Q: What does PBE+D3 give for 1T-titanium diselenide?
A: The stiffness matrix element C33 is 57.9 GPa, the stiffness matrix element C44 is 21.6 GPa and the stiffness matrix element C66 is 45.8 GPa.
In experiments on it, the C33 is 39 GPa (trigonal, single crystal, inelastic neutron scattering), the C44 is 14.3 GPa (trigonal, single crystal, inelastic neutron scattering) and the C66 is 39 GPa (trigonal, single crystal, inelastic neutron scattering).

Task: estimate the r²SCANh result for CdYb$_2$S$_4$ thiospinel.
Answer: computed direct band gap 1.19 eV
When it is measured, the band gap is 2.4 eV (powder, 300 K, optical).

Task: estimate the TASK result for rock salt potassium iodide (on the r2SCAN+rVV10 structure).
Answer: computed band gap E$_g$ 7.15 eV
In the lab, KI (Fm-3m) shows a band gap of 6.3 eV (rocksalt, 80 K, direct, Γ15(3/2)-Γ1 interband threshold, optical absorption).

Q: What does HSEsol give for TbPO$_4$ (terbium phosphate) [I4$_1$/amd, #141]?
A: The volume is 11.8 Å^3/atom.
Experimentally, it has a volume of 12.13 Å³/atom (diffraction).